Computed values

## MgCd2SeTe2 (Cm, #8)
DFT-PBEsol results
calculated electronic band gap: 0.99 eV

## tantalum carbide(11-20) slab (P63mc, #186), film thickness 3.4 Å
DFT-PBE results
calculated electronic band gap: 0.00 eV

## pyrite-type palladium diselenide(100) slab, film thickness 12.6 Å
DFT-r2SCAN results
calculated electronic band gap: 0.00 eV
measured: bulk PdSe2 (layered pentagonal, Pbca): band gap = 0.5 eV (optical transmission and reflection)

## SnPtSe4 (P2/m, #10)
DFT-PBEsol results
calculated electronic band gap: 0.00 eV

## corundum-type In2O3 (R-3c)
DFT-PBE results
calculated electronic band gap: 1.23 eV
measured: band gap = 3.0 eV (corundum type, approximate)

## CdMgZn2Te4 (Pm)
r2SCAN+D3(BJ) results
calculated electronic band gap: 1.61 eV

## Ta2Se(100) slab (P4/nmm, #129), film thickness 6.7 Å
DFT-PBEsol results
calculated electronic band gap: 0.00 eV
measured: bulk Ta2Se (P4/nmm): band gap = 0 eV (a metal, no gap)

## Cs3P2Br7Cl2 (Cm, #8)
DFT-PBEsol results
calculated electronic band gap: 1.62 eV

## calcium sulfate(110) slab (F-43m, #216), film thickness 6.0 Å
PBE0@PBE results
calculated electronic band gap: 7.64 eV

## PtSSe (P21/m, #11), freestanding sheet, 1 ML
vdW-DF-cx results
calculated electronic band gap: 1.45 eV

## BAlNP(11-20) slab (R3m, #160), film thickness 9.5 Å
SCAN results
calculated electronic band gap: 1.35 eV

## Na2BiSbO4 (C2)
HSE06@PBE results
calculated electronic band gap: 2.03 eV